Simulation summary

We ran HSE06 hybrid DFT on 2H-SnS2 and found that its cell parameter a is 3.665 Å and its unit cell dimension c is 6.786 Å. In experiments on it, a = 3.646, c = 5.893 Å (trigonal layered, single crystal, single-crystal XRD).
When hexagonal GeO2 is calculated with optB86b-vdW, the cell parameter a is 4.953 Å and the unit cell dimension c is 5.704 Å. In the lab, it shows a = 4.987, c = 5.652 Å (α-quartz type, 299 K).
When Ba2 Ga1 Te5 Y1 (space group Cmc2_1) is calculated with revTPSS, the cell parameter a is 4.484 Å, the unit cell dimension b is 20.261 Å and the unit cell dimension c is 14.059 Å. Experiment gives it a = 4.441, b = 20.035, c = 14.053 Å (153 K, diffraction, on the paper's own axes).
When α-Ti3AlC2 is calculated with rVV10, the cell parameter a is 3.091 Å and the unit cell dimension c is 18.676 Å. In the lab, it shows a = 3.06, c = 18.66 Å (powder, X-ray diffraction).
When Pt1 Se2 (space group P-3m1) is calculated with DFT (PBEsol), the formation energy from the elements is -0.41 eV per atom.
We ran BEEF-vdW on CsH2PO4 (space group P21/m) and found that its volume is 15.6 Å3/atom. Measurements on it find a volume of 14.67 Å³/atom (diffraction).
We ran AM05 on hexagonal Laves phase CaMg2 and found that its formation energy from the elements is -0.12 eV per atom. Measurements on CaMg2 (P63/mmc) find a formation enthalpy of -39.4 kJ/mol (Laves phase, 298 K, acid solution calorimetry).
We ran r2SCAN meta-GGA on skutterudite CoAs3 (space group Im-3) and found that its cell parameter a is 8.205 Å. In the lab, it shows a = 8.206 Å (skutterudite, 298 K).
We ran BEEF-vdW, with its ensemble's spread on zinc-blende HgSe (space group F-43m) and found that its formation energy from the elements is -0.07 eV per atom. Experiment gives it a formation enthalpy of -57 kJ/mol (α, 298.15 K, evaluated from vapour pressure, emf and solubility data).
We ran B3LYP on Sm4GaSbS9 (space group Aea2) (remark: 4f levels left out) and found that its calculated E_gap is 3.50 eV. In the lab, it shows a band gap of 2.23 eV (orthorhombic).
When Pb2 Pd1 (space group I4/mcm) is calculated with rVV10, the v_L is 2.72 km/s, the shear-wave speed is 1.15 km/s and the Θ_D is 131 K. Experimentally, Pb2 Pd1 (I4/mcm) has a Debye temperature of 152 K (calorimetric, low-temperature specific heat).
We ran revPBE+D3 on Ag1 In3 K2 Se6 (space group C2/c) and found that its calculated E_gap is 1.26 eV.
We ran DFT (PBEsol) on B3 K1 O9 Zn4 (space group P2/c) and found that its calculated E_gap is 2.91 eV.
When osbornite (TiN) is calculated with HSEsol, the Θ_D is 988 K. In experiments on it, the Debye temperature is 636 K (B1, calorimetric, computed per mole of metal atoms only, low-temperature specific heat).
We ran PBE+D3 on TiP-type MoC and found that its volume is 10.3 Å3/atom.
We ran PET-OMATPES (a learned potential that was trained on r2SCAN), at its own relaxed structure and not DFT's on hauerite (MnS2) (space group Pa-3) and found that its formation energy from the elements is -0.75 eV per atom. In experiments on it, the formation enthalpy is -223.9 kJ/mol (298 K).
When rock-salt VO (space group Fm-3m) is calculated with HSEsol, the calculated E_g^dir is 3.30 eV.
We ran HSE06 hybrid DFT on BiPS4 (space group Ibca) and found that its volume is 25.1 Å3/atom. As measured, it has a volume of 24.13 Å³/atom (diffraction).
When Br1 In1 (space group Cmcm) is calculated with RPBE (remark: it relaxed far from the starting structure), the electronic dielectric constant is 3.58. In experiments on it, the electronic permittivity is 6.5.
We ran revPBE on CaC2-type KO2 and found that its magnetic moment per atom is 0.33 μ_B/atom.
We ran PBE+D3 on Cr2 O4 Zn1 (space group Fd-3m) (remark: of the electrons alone, at long wavelengths) and found that its RI is 2.46 and its birefringence is 0.000.
We ran HSE06+D3 on Pt3 Ta1 (space group P2_1/m) and found that its volume is 14.9 Å3/atom. As measured, it has a volume of 15.35 Å³/atom (diffraction).
We ran DD-r2SCANH with spin-orbit coupling on Ba1 Hg1 S2 (space group Pmc2_1) (after r2SCAN+rVV10 structural relaxation) and found that its calculated E_g^dir is 2.35 eV.
We ran SCAN on orthorhombic GeS2 and found that its volume is 26.4 Å3/atom. As measured, it has a volume of 24.82 Å³/atom (diffraction).